Calculated properties

1. BaAg<sub>2</sub>SnSeS<sub>3</sub> (#1): r2SCAN+rVV10 band-gap shift per unit pressure -53.0 meV/GPa, calculated band gap volume deformation potential 2.02 eV, calculated direct-gap volume deformation potential a<sub>V</sub> 1.74 eV, bulk modulus 38.1 GPa
2. PbBi<sub>6</sub>O<sub>4</sub>(PO<sub>4</sub>)<sub>4</sub> (#2): r²SCAN band-gap shift per unit pressure 7.0 meV/GPa, calculated band gap volume deformation potential -0.47 eV, calculated direct-gap volume deformation potential a<sub>V</sub> -2.29 eV, bulk modulus 66.4 GPa
3. CsAu(NH<sub>3</sub>) (#15): r²SCAN band-gap shift per unit pressure -8.6 meV/GPa, calculated band gap volume deformation potential 0.12 eV, calculated direct-gap volume deformation potential a<sub>V</sub> -0.65 eV, bulk modulus 14.3 GPa
4. YAg2ScSe4 (P2/m): r²SCAN band-gap shift per unit pressure -21.1 meV/GPa, calculated band gap volume deformation potential 1.33 eV, calculated direct-gap volume deformation potential a<sub>V</sub> 1.30 eV, bulk modulus 63.3 GPa
5. C<sub>16</sub>H<sub>12</sub>N<sub>2</sub>S<sub>2</sub> (#11): r2SCAN+rVV10 band-gap shift per unit pressure -53.8 meV/GPa, calculated band gap volume deformation potential 0.75 eV, calculated direct-gap volume deformation potential a<sub>V</sub> 0.75 eV, bulk modulus 13.8 GPa
6. Ba<sub>2</sub>Al<sub>2</sub>S<sub>5</sub> (#15): r2SCAN+rVV10 band-gap shift per unit pressure -40.7 meV/GPa, calculated band gap volume deformation potential 1.59 eV, calculated direct-gap volume deformation potential a<sub>V</sub> 1.44 eV, bulk modulus 39.0 GPa
7. Sr2AuScO6 (Fm-3m): r²SCAN band-gap shift per unit pressure 23.8 meV/GPa, calculated band gap volume deformation potential -3.76 eV, calculated direct-gap volume deformation potential a<sub>V</sub> -3.76 eV, bulk modulus 158 GPa
8. C<sub>26</sub>H<sub>16</sub>N<sub>4</sub>O<sub>4</sub> (#2): r2SCAN+rVV10 band-gap shift per unit pressure -79.4 meV/GPa, calculated band gap volume deformation potential 1.22 eV, calculated direct-gap volume deformation potential a<sub>V</sub> 1.04 eV, bulk modulus 15.3 GPa
9. AgTaWO6 (R3): r²SCAN band-gap shift per unit pressure -42.5 meV/GPa, calculated band gap volume deformation potential 5.95 eV, calculated direct-gap volume deformation potential a<sub>V</sub> 6.37 eV, bulk modulus 140 GPa
10. CsCd(NO<sub>2</sub>)<sub>3</sub> (#146): r²SCAN band-gap shift per unit pressure -40.0 meV/GPa, calculated band gap volume deformation potential 1.40 eV, calculated direct-gap volume deformation potential a<sub>V</sub> 1.45 eV, bulk modulus 35.0 GPa
11. C<sub>20</sub>H<sub>16</sub>Cu<sub>2</sub>N<sub>4</sub>O<sub>21</sub>V<sub>8</sub> (#2): r2SCAN+rVV10 band-gap shift per unit pressure 3.8 meV/GPa, calculated band gap volume deformation potential -0.07 eV, calculated direct-gap volume deformation potential a<sub>V</sub> -0.16 eV, fractional change in magnetic moment per fractional change in volume 0.02, bulk modulus 18.9 GPa
12. GeP<sub>2</sub> (#55): r2SCAN+rVV10 band-gap shift per unit pressure -74.6 meV/GPa, calculated band gap volume deformation potential 1.52 eV, calculated direct-gap volume deformation potential a<sub>V</sub> 1.55 eV, bulk modulus 20.4 GPa
13. Ba<sub>2</sub>CaCrO<sub>6</sub> (#225): r²SCAN band-gap shift per unit pressure 7.3 meV/GPa, calculated band gap volume deformation potential -0.91 eV, calculated direct-gap volume deformation potential a<sub>V</sub> -0.95 eV, bulk modulus 126 GPa
14. Ca<sub>3</sub>Co<sub>2</sub>O<sub>6</sub> (#15): r2SCAN+U band-gap shift per unit pressure -4.1 meV/GPa, calculated band gap volume deformation potential 0.59 eV, calculated direct-gap volume deformation potential a<sub>V</sub> 0.72 eV, fractional change in magnetic moment per fractional change in volume 0.14, bulk modulus 143 GPa [experiment: Ca3Co2O6 (R-3c): bulk modulus = 154 GPa (powder, 295 K, synchrotron XRD in a diamond anvil cell to 32 GPa)]
15. K<sub>2</sub>ZnH<sub>4</sub> (#62): r²SCAN band-gap shift per unit pressure 33.5 meV/GPa, calculated band gap volume deformation potential -0.64 eV, calculated direct-gap volume deformation potential a<sub>V</sub> -0.66 eV, bulk modulus 19.1 GPa
16. Na<sub>2</sub>SrZnSb<sub>2</sub> (#26): r2SCAN+rVV10 band-gap shift per unit pressure 46.4 meV/GPa, calculated band gap volume deformation potential -1.59 eV, calculated direct-gap volume deformation potential a<sub>V</sub> -1.59 eV, bulk modulus 34.2 GPa
17. BaV<sub>10</sub>O<sub>15</sub> (#64): r2SCAN+U band-gap shift per unit pressure -2.4 meV/GPa, calculated band gap volume deformation potential 0.42 eV, calculated direct-gap volume deformation potential a<sub>V</sub> 0.21 eV, fractional change in magnetic moment per fractional change in volume 0.34, bulk modulus 175 GPa
18. CuSnSeF (#129): r²SCAN band-gap shift per unit pressure 11.4 meV/GPa, calculated band gap volume deformation potential -0.80 eV, calculated direct-gap volume deformation potential a<sub>V</sub> -4.73 eV, bulk modulus 70.3 GPa
19. TaCoGe (F-43m): r²SCAN band-gap shift per unit pressure 4.4 meV/GPa, calculated band gap volume deformation potential -0.91 eV, calculated direct-gap volume deformation potential a<sub>V</sub> -0.91 eV, bulk modulus 206 GPa
20. BaPtWO<sub>6</sub> (#149): r²SCAN band-gap shift per unit pressure 6.3 meV/GPa, calculated band gap volume deformation potential -0.57 eV, calculated direct-gap volume deformation potential a<sub>V</sub> -0.60 eV, bulk modulus 91.6 GPa
21. GdPtSbO<sub>6</sub> (#149): r²SCAN band-gap shift per unit pressure 10.8 meV/GPa, calculated band gap volume deformation potential -1.67 eV, calculated direct-gap volume deformation potential a<sub>V</sub> -2.15 eV, fractional change in magnetic moment per fractional change in volume 0.02, bulk modulus 155 GPa
22. Nd<sub>3</sub>FeO<sub>6</sub> (#36): r2SCAN+U (remark: 4f levels left out; 4f moments left out) band-gap shift per unit pressure -5.8 meV/GPa, calculated band gap volume deformation potential 0.78 eV, calculated direct-gap volume deformation potential a<sub>V</sub> 0.51 eV, fractional change in magnetic moment per fractional change in volume 0.02, bulk modulus 135 GPa
23. C<sub>8</sub>H<sub>20</sub>Br<sub>2</sub>N<sub>2</sub> (#14): r2SCAN+rVV10 band-gap shift per unit pressure 193 meV/GPa, calculated band gap volume deformation potential -3.42 eV, calculated direct-gap volume deformation potential a<sub>V</sub> -3.67 eV, bulk modulus 17.7 GPa
24. AgZnF<sub>5</sub> (#2): r²SCAN band-gap shift per unit pressure 133 meV/GPa, calculated band gap volume deformation potential -2.13 eV, calculated direct-gap volume deformation potential a<sub>V</sub> -0.94 eV, bulk modulus 16.0 GPa
25. C<sub>7</sub>H<sub>5</sub>O<sub>2</sub>Cl (#2): r2SCAN+rVV10 band-gap shift per unit pressure -156 meV/GPa, calculated band gap volume deformation potential 1.94 eV, calculated direct-gap volume deformation potential a<sub>V</sub> 1.99 eV, bulk modulus 12.4 GPa
26. C12H11NO3S2 (P21): r2SCAN+rVV10 band-gap shift per unit pressure -40.4 meV/GPa, calculated band gap volume deformation potential 0.41 eV, calculated direct-gap volume deformation potential a<sub>V</sub> 0.42 eV, bulk modulus 10.0 GPa
27. Ag<sub>5</sub>VS<sub>4</sub>F<sub>2</sub> (#38): r²SCAN band-gap shift per unit pressure -22.6 meV/GPa, calculated band gap volume deformation potential 1.30 eV, calculated direct-gap volume deformation potential a<sub>V</sub> -0.40 eV, bulk modulus 57.7 GPa
28. Ba<sub>2</sub>Ca<sub>2</sub>BiSbO (#107): r2SCAN+rVV10 band-gap shift per unit pressure -57.3 meV/GPa, calculated band gap volume deformation potential 2.49 eV, calculated direct-gap volume deformation potential a<sub>V</sub> 2.49 eV, bulk modulus 43.5 GPa
29. YbAl<sub>2</sub>S<sub>4</sub> (#66): r²SCAN band-gap shift per unit pressure -59.4 meV/GPa, calculated band gap volume deformation potential 2.60 eV, calculated direct-gap volume deformation potential a<sub>V</sub> 2.61 eV, bulk modulus 43.8 GPa
30. stannite Cu<sub>2</sub>ZnSnS<sub>4</sub>: r²SCAN band-gap shift per unit pressure 38.5 meV/GPa, calculated band gap volume deformation potential -2.98 eV, calculated direct-gap volume deformation potential a<sub>V</sub> -2.98 eV, bulk modulus 77.4 GPa [experiment: Cu2ZnSnS4 (ordered kesterite, I-4): bulk modulus = 74 GPa (300 K, high-pressure powder XRD)]
31. C<sub>14</sub>H<sub>20</sub>CoSi<sub>2</sub> (#4): r2SCAN+rVV10 band-gap shift per unit pressure -4.5 meV/GPa, calculated band gap volume deformation potential 0.05 eV, calculated direct-gap volume deformation potential a<sub>V</sub> 0.05 eV, bulk modulus 10.5 GPa
32. RbBiO2 (C2/c): r²SCAN band-gap shift per unit pressure -80.7 meV/GPa, calculated band gap volume deformation potential 1.84 eV, calculated direct-gap volume deformation potential a<sub>V</sub> 1.84 eV, bulk modulus 22.8 GPa